Calculated properties

| Crystal | Space group | experiment | Method | Result |
|---|---|---|---|---|
| BP | P63mc, no. 186 | BP (F-43m): smallest direct gap = 4.25 eV (film, photo- and electroreflectance); BP (sphalerite, F-43m): density = 2.9 g/cm³ (low-temperature form) | DFT-HSE06 | calculated lowest direct bandgap 4.01 eV; density 3.00 g cm⁻³; energy relative to competing phases -300 meV per atom |
| Ag2Ga2S3Se | C2, no. 5 | - | DFT-HSE06 | calculated lowest direct bandgap 2.06 eV |
| SiTe3Y | R-3, no. 148 | - | DFT-HSE06 | calculated lowest direct bandgap 1.90 eV |
| O2ScTl | R-3m, no. 166 | - | DFT-HSE06 | calculated lowest direct bandgap 1.75 eV; calculated SOC-corrected band gap 1.32 eV |
| RbY3In2Se6 | P-1 | - | DFT-HSE06 | calculated lowest direct bandgap 2.14 eV |
| MgNa2SiTe4 | I-4, no. 82 | - | DFT-HSE06 | calculated lowest direct bandgap 2.84 eV; calculated SOC-corrected band gap 2.44 eV; density 3.63 g cm⁻³; energy relative to competing phases 38 meV per atom |
| BiO(AsO4) | C2/c | - | DFT-HSE06 | calculated lowest direct bandgap 2.39 eV; calculated SOC-corrected band gap 2.42 eV |
| AgMg2GaSe4 | Pmn21 | - | DFT-HSE06 | calculated lowest direct bandgap 2.55 eV; calculated SOC-corrected band gap 2.45 eV; density 4.35 g cm⁻³; energy relative to competing phases 3 meV per atom |